Crystal & Space group & Case & Theory & Remark & Result & observed \\
\hline
Mg5Zn2O7 & C2/m & neutral hydrogen in an interstitial position (H_{i}), 42-atom cell, from the pure elements & revTPSS & doubtful: it includes the strain energy of another functional's geometry & defect formation enthalpy ΔH_f 3.06 eV & - \\
Ge2Si3(110) surface & C2/m & 7.7 Å film, hydrogen-capped & GGA-PBEsol & - & surface energy referenced to the bulk and molecular H2 0.267 J/m² & - \\
HfZrSe4(11-20) surface & R-3m & 7.4 Å film & GGA-PBEsol & - & surface energy σ 0.45 J/m² & - \\
Cd10SeSTe8 & Pm & - & r²SCAN & - & volume per atom 33.5 Å3/atom & - \\
InGaS2 & R3m & sheet, 1 layer & PBE+D3(BJ) & - & cleavage energy 0.30 J/m² & - \\
Zr & Fm-3m & - & MACE-MPA-0 (machine-learned potential) & - & volume per atom 23.3 Å3/atom & Zr (Im-3m): volume 23.72 Å³/atom (diffraction) \\
beta-Si3N4(0001) surface & - & 4.3 Å film & r²SCAN & doubtful: it includes the strain energy of another functional's geometry & surface energy σ 3.20 J/m² & Si3N4 (phase not stated): mean surface energy 1.8 J/m² (powder, clean, not oxidised) \\
YSi2TaO8 & I-4m2 & - & GGA-PBEsol & - & computed electronic band gap 3.27 eV & - \\
TlGaSSe & P3m1 & sheet, 1 layer & PBE+D3(BJ) & doubtful & IP 5.05 eV & - \\
rhombohedral Sb(11-20) surface & R-3m & 10.8 Å film & GGA-PBEsol & doubtful & density of states within about 0.2 eV of the Fermi energy 0.140 states/eV per atom & - \\
Ti2GeO6 & C222 & - & r²SCAN & doubtful & CBM effective mass 1.63 m_0 & - \\
Al2GaNP2 & P3m1 & germanium substituting for gallium (Ge_{Ga}), 1 in 4 & HSE & doubtful & total spin magnetic moment of the cell 0.500 μB; highest spin moment of any atom 0.085 μB & - \\